crystal & symmetry & system & method & remark & atomic volume [Å3/atom] & experiment \\
\hline
Ti3Co13 & P-6m2 & at 4 GPa & PBEsol & - & 11 & - \\
Sc$_{2}$Ti$_{2}$O$_{7}$ & Fd$\bar{3}$m, no. 227 & - & r2SCAN & - & 11 & - \\
MgCdZn$_{2}$O$_{4}$ & Pmm2, no. 25 & - & PBEsol & - & 13 & - \\
MgGa$_{2}$SSe$_{3}$ & P1, no. 1 & - & r2SCAN & - & 25 & - \\
NbVIr10 & C2/m & - & r2SCAN & - & 14 & - \\
SiSSe & Pmm2, no. 25 & - & HSE06+D3(BJ) & - & 22 & - \\
Ti$_{2}$GaC & R3m, no. 160 & - & r2SCAN & - & 14 & - \\
Hf$_{3}$ZrS$_{5}$Se$_{3}$ & P3m1, no. 156 & - & r2SCAN+D3(BJ) & - & 23 & - \\
NbPt$_{2}$Se$_{4}$Te$_{2}$ & Cm, no. 8 & - & rev-vdW-DF2 & - & 23 & - \\
CoPtIr$_{2}$Ge$_{2}$Si$_{6}$ & Pm, no. 6 & ε$_{biax}$ = -2% in the (001) plane & MACE-MPA-0 (machine-learned potential) & - & 15 & - \\
AlCu$_{11}$ & C2/m, no. 12 & - & r2SCAN+rVV10 & - & 12 & - \\
BaCdO$_{2}$ & P4/mmm, no. 123 & - & r2SCAN+rVV10 & - & 17 & BaCdO2 (Pnma): volume 16.86 Å³/atom (diffraction) \\
Li$_{3}$N & Pm$\bar{3}$m, no. 221 & - & PBEsol & - & 14 & Li3N (P6/mmm): volume 11.36 Å³/atom (diffraction) \\
Sc$_{4}$RuIr & I422, no. 97 & under 4 GPa pressure & HSEsol & - & 19 & - \\
1T-TiSe$_{2}$ & P$\bar{3}$m1, no. 164 & under 0.5 GPa pressure & HSE06+D3(BJ) & - & 20 & TiSe2 (P-3m1) at ambient pressure: volume 21.80 Å³/atom (diffraction) \\
InGaSSe & Pmn2$_{1}$, no. 31 & ε$_{biax}$ = +1% in the (001) plane & LDA & doubtful: it relaxed to a cell whose proportions differ from the given one's by over 8% & 22 & - \\
Fe2AlB2 & Cmmm & +1.2% uniaxial strain along [100] & PBEsol & - & 9 & unstrained Fe2AlB2 (Cmmm): volume 9.28 Å³/atom (diffraction) \\
AgAlGeO4 & I-4 & I-4 order with 100% unlike pairs & r2SCAN & - & 14 & - \\
Hf5Se9Te & P3m1 & +2% biaxial strain in the (0001) plane & r2SCAN+D3(BJ) & - & 26 & - \\
PbHg$_{4}$Se$_{2}$Te$_{3}$ & I$\bar{4}$m2, no. 119 & - & MS0 & - & 34 & - \\
BaLaP2O8 & P-3m1 & - & PBEsol & - & 17 & - \\
Sn$_{3}$SeTe$_{2}$ & P$\bar{3}$m1, no. 164 & - & PET-MAD-S 1.6 (machine-learned potential) & - & 31 & - \\
wurtzite CdS & P63mc & - & r2SCAN & - & 25 & volume 25.12 Å³/atom (diffraction) \\
LaCoNb$_{2}$O$_{7}$Br & P4/mmm, no. 123 & ε$_{biax}$ = +0.75% in the (001) plane & r2SCAN & - & 15 & - \\